{"compound": "La1 Nb1 Ru3 Ta1", "space_group": "I4/mmm, tetragonal", "method": "PBEsol", "remark": "doubtful: the cell and its end members may not have kept one structure", "energy of mixing from LaNb2Ru3 and LaTa2Ru3 in the P4/mmm structure [meV/atom]": 0.383}
{"compound": "Cu1 Ru1 Sn1 Zn1", "space_group": "F-43m, cubic", "method": "HSE06", "remark": "doubtful: differences from other cells or methods may come from unequal k-meshes, smearings or other settings", "shear modulus (Hill average) [GPa]": 23.38, "Young's modulus (Hill average) [GPa]": 66.71, "elastic constant C11 [GPa]": 152.4, "elastic constant C12 [GPa]": 151.0, "elastic constant C44 [GPa]": 74.39}
{"compound": "tetradymite (Bi2Te2S)", "space_group": "R-3m", "system": "+1.2% shear strain between [11-20] and [0001]", "method": "HSE06", "calculated smallest direct gap [eV]": 0.742, "measured": "unstrained Bi2Te2S (R-3m): band gap 0.22 eV (polycrystal, from the Seebeck coefficient against temperature)"}
{"compound": "zinc-blende Si0.5Ge0.5", "space_group": "F-43m, cubic", "system": "at 1.5 GPa", "method": "HSE06", "calculated band gap [eV]": 1.1, "measured": "Si0.5Ge0.5 (alloy, amorphous): optical gap 1.45 eV (film, hydrogenated a-Si,Ge:H, about 50 at.% Ge, glow discharge, Tauc plot)"}
{"compound": "Cr1 Mo8 W1", "space_group": "P-1, triclinic", "method": "PET-OMat-S (machine-learned potential)", "remark": "without LO-TO splitting", "highest zone-center phonon [cm⁻¹]": 259}
{"compound": "Mg1 S4 Se2 Zn5", "space_group": "P3m1, trigonal", "method": "PBEsol", "electron effective mass [electron masses]": 0.15}
{"compound": "Fe2AlB2 MAB phase", "method": "HSE06", "volume [Å³ per atom]": 9, "measured": "volume 9.28 Å³/atom (diffraction)"}
{"compound": "Al3 Si2 Sr3 Zn1", "space_group": "P-62m, hexagonal", "method": "MACE-MPA-0 (machine-learned potential)", "elastic constant C44 [GPa]": 35.94, "Poisson's ratio (Hill average)": 0.264, "longitudinal speed of sound in a polycrystal [km/s]": 4.798, "transverse speed of sound in a polycrystal [km/s]": 2.719, "elastic Debye temperature [K]": 316.8}
{"compound": "Al1 Ca1 F6", "space_group": "Fm-3m, cubic", "method": "PET-MAD-S 1.6 (machine-learned potential)", "remark": "without LO-TO splitting", "highest zone-center phonon [cm⁻¹]": 603}
{"compound": "Hf3 Pd2 Sb6 Ta1", "space_group": "Fmm2, orthorhombic", "method": "PBEsol", "calculated band gap [eV]": 0.0}
{"compound": "Cd1 Ga1 In1 S2 Te2", "space_group": "P1, triclinic", "system": "lattice parameters set to ZnInGaTe2S2 values", "method": "PBEsol", "lowest optical phonon at the zone centre (negative if imaginary) [cm⁻¹]": 54.17}
{"compound": "Al4Ge", "space_group": "I4/m", "method": "PBEsol", "lowest optical phonon at the zone centre (negative if imaginary) [cm⁻¹]": 117.8}